Computed values

Measurements on Cr2Se3 (R-3) find a volume of 19.49 Å³/atom (diffraction). r²SCAN gives Cr2Se3 (R-3c) an average volume per atom of 20 Å^3/atom.

Experimentally, P2O5 (amorphous) has an optical gap of 8.6 eV (UV absorption edge). DD-r²SCANH predicts that O-form P2O5 has a theoretical band gap Eg of 10.5 eV.

vdW-DF-cx gives monoclinic ordered SbTe0.5S0.5 (P2_1/m) an E_f of -0.1 eV atom⁻¹.

r²SCAN+rVV10 predicts that delafossite LaCuO2 (R-3m) has an E_f of -2.5 eV atom⁻¹.

r²SCAN predicts that monoclinic Na5Bi4Se9 (C2/m) has a calculated density of 5.77 g/cm3, a formation energy ΔEcp relative to the most competing phases of 37 meV per atom, a cohesive energy (E_coh) of 2.90 eV atom⁻¹ and a D(EF) of 0.51 per eV per atom.

r²SCAN gives orthorhombic K2CoMnS4 (Fddd) a maximum local moment m_max of 3.17 μB, a spontaneous magnetization of 0.00 T and a magnetic energy difference ΔE = E_other − EFM (lowest-energy other order) of -326 meV per magnetic atom.

Experimentally, C (diamond, Fd-3m) has a smallest direct gap of 7.3 eV. Experimentally, C (phase not stated) has a density of 2.25 g/cm³. r²SCANh gives lonsdaleite (C) a theoretical smallest direct gap of 6.02 eV and a calculated density of 3.55 g/cm3.

r²SCAN+rVV10 gives tetragonal Ba4Fe2S4I5 (I4/m) a bulk modulus of 31 GPa.